First-principles data

r2SCAN meta-GGA predicts that Co2 Ge1 Ta1 [P63/mmc] has a volume of 13 Å³/atom. r2SCAN meta-GGA predicts that Be1 O1 [I41md] has a volume of 9 Å³/atom. In experiments on Be1 O1 (P63mc), the volume is 6.90 Å³/atom (diffraction). r2SCAN meta-GGA predicts that B1 N2 [Pa-3] has a volume of 6 Å³/atom. r2SCAN meta-GGA gives Al2 Ba1 S5 Zn1 [P21] a volume of 24 Å³/atom. r2SCAN meta-GGA predicts that C1 F1 Mg1 Sc1 [P63mc] has a volume of 14 Å³/atom. r²SCAN+rVV10 predicts that Hg1 Mg2 O3 [P63/mmc] has a volume of 12 Å³/atom. r2SCAN meta-GGA predicts that B2 Ba2 F14 Si1 [C2/m] has a volume of 13 Å³/atom. r²SCAN+U gives Sr2YMn2FeO9 [P21/c] a volume of 11 Å³/atom.